K2TcI6 (P21/c): calculated and measured properties

Volume
- calculated, r2SCAN: 40.48 Å³/atom
- calculated, r2SCAN+rVV10: 38.17 Å³/atom
- measured: 38.60 Å³/atom (diffraction)